DFT results

Compound, Space group, System, Method, Remark, Result, measured
Na2MgGeO4, "C2/m, no. 12", -, DFT (PBE), -, conduction-band effective mass 0.34 m_0, -
In4P2SbAs, "P-4m2, no. 115", 1/1 SL, DFT (PBEsol), -, Voigt–Reuss–Hill shear modulus 26.00 GPa; VRH-averaged elastic modulus E 67.57 GPa; second-order elastic constant C11 95.36 GPa; second-order elastic constant C12 29.29 GPa; second-order elastic constant C13 44.34 GPa; second-order elastic constant C33 79.50 GPa, -
WS2, -, "two-dimensional (2D) nanosheet, bilayer, 180° twist, S on top of W", HSE06@PBE, -, calculated direct band gap 2.417 eV, -
Ga3As2Bi, I-4m2, -, DFT (PBE), -, formation enthalpy -0.17 eV atom⁻¹, -
Cd3ZnS2Te2, Pm, -, PET-MAD-S 1.6 (machine-learned potential), -, volume 28.4 A^3/atom, -
ordered Na0.5Li0.5Se, "P63/mmc, no. 194", -, DFT (PBE), -, harmonic mean of the directional hole effective masses 0.665 m_0, -
Mg3SbAs, "P2/c, no. 13", 2/2 SL, PET-MAD-S 1.6 (machine-learned potential), -, volume 23.6 A^3/atom, -
WTe2, -, "two-dimensional (2D) nanosheet, bilayer, parallel stacking, Te over Te", rev-vdW-DF2, -, calculated band gap 1.08 eV, -
Hg2Zn2TeSSe2, "R3m, no. 160", 1/1 SL, Stillinger-Weber (force field), -, bulk modulus 67 GPa, -
SnP, P-3m1, -, DFT (LDA), doubtful: it includes the strain energy of another functional's geometry, formation enthalpy 0.02 eV atom⁻¹, -
Rh, Fm-3m, -, DFT (PBE), -, density of states N(E) averaged over approximately E_F ± 0.4 eV 1.470 states/eV per atom, -
L10 PtFe, "P4/mmm, no. 123", -, RPBE, -, net magnetization 1.66 μ_B/atom, net moment 1.7 μB/atom
MoS2, -, two-dimensional (2D) nanosheet, MS2, -, electron affinity χ 4.26 eV, -
CdHgZn2Te4, "P3m1, no. 156", 2/2 SL, DFT (LDA), -, formation enthalpy -0.31 eV atom⁻¹, -
Ru2ZnGe, "P4/mmm, no. 123", -, DFT (r2SCAN), -, density of states N(E) averaged over approximately E_F ± 0.4 eV 0.864 states/eV per atom, -
AlGaAsP, "Pmm2, no. 25", 4/4 SL, DFT (PBE), -, theoretical density 3.791 g/cm^3; avg. NN distance r_NN 2.425 Å; a-axis lattice constant 3.975 Å; b-axis lattice constant 3.975 Å; c 22.46 Å; mean separation ⟨d⟩ between gallium and its 4 closest neighbors 2.436 Å, -
SbNbC2, -, "two-dimensional (2D) nanosheet, bilayer, 180° twist, Sb on top of Nb", HSE03, -, calculated band gap 0.00 eV, -
SiC, "P-6m2, no. 187", -, rev-vdW-DF2, doubtful, harmonic mean of the directional hole effective masses 0.728 m_0, "SiC (alpha, wurtzite, P63mc): hole mass 1 m_e (300 K)"
NbMoTiVSi4, Pmm2, 1 + 1 superlattice, MACE-MPA-0 (machine-learned potential), -, largest normal-mode wavenumber at the simulation cell's Brillouin-zone center 303.5 cm-1, -
ordered Mg2Si0.5Ge0.5, "P4/nmm, no. 129", 2/2 SL, DFT (PBE), doubtful: it includes the strain energy of another functional's geometry, formation enthalpy -0.21 eV atom⁻¹, -
LiCuClBr, "Pm, no. 6", 1/1 SL, PET-OMat-S (machine-learned potential), -, bulk modulus 32 GPa, -
Ti2NbVSi3Pd, "Pmm2, no. 25", 1/1 SL, rSCAN, -, calculated band gap 0.00 eV, -
SnPbS2, Pmn21, 2 + 2 superlattice, rev-vdW-DF2, -, mean separation ⟨d⟩ between lead and its 3 closest neighbors 2.807 Å, -
MnCoAs2P2, "P2, no. 3", 2/2 SL, SevenNet-0 (machine-learned potential), doubtful: it relaxed to a cell whose proportions differ from the given one's by over 8%, formation enthalpy -0.45 eV atom⁻¹, -
ZrNbN2, "P-6m2, no. 187", -, DFT (PBE), -, a-axis lattice constant 3.069 Å; c 5.569 Å; theoretical density 7.755 g/cm^3; avg. NN distance r_NN 2.236 Å; mean separation ⟨d⟩ between zirconium and its 6 closest neighbors 2.290 Å, -
Al2VSbO8, P3m1, 1 + 1 superlattice, MS2, -, conduction-band effective mass 0.97 m_0, -
Hf2S2TeSe, "P2/m, no. 10", 2/2 SL, r2SCAN+D3(BJ), -, theoretical density 6.781 g/cm^3; avg. NN distance r_NN 2.611 Å; a-axis lattice constant 6.439 Å; b-axis lattice constant 3.717 Å; c 12.85 Å; angle between the a and c axes of the conventional cell 91.95 deg, -
TiNbCo2Pt2Al2, Pmmm, 1 + 1 superlattice, DFT (LDA), doubtful: it includes the strain energy of another functional's geometry, formation enthalpy -0.54 eV atom⁻¹, -
zincblende AlP, "F-43m, no. 216", -, DFT (PBEsol), -, Vickers hardness (empirical model) 6.909 GPa; isotropic aggregate V_P 7.932 km s⁻¹; polycrystalline transverse sound velocity 4.412 km s⁻¹; Debye characteristic temperature from elastic data 534.7 K, "microindentation hardness 5.5 GPa, Debye temperature 687 K (300 K)"
ZrCl, -, "sheet, two layers, parallel, Cl over Zr", PBE+D3(BJ), doubtful, density of states N(E) averaged over approximately E_F ± 0.2 eV 0.243 states/eV per atom, -
PbCl2, -, "two-dimensional (2D) nanosheet, double layer, interlayer rotation 180°, Cl–Cl eclipsed across the interface", DFT (r2SCAN), -, calculated band gap 3.48 eV, -
NbSSe, -, "sheet, two layers, parallel, Se over a hollow", DFT (PBE), -, density of states N(E) averaged over approximately E_F ± 0.2 eV 0.893 states/eV per atom, -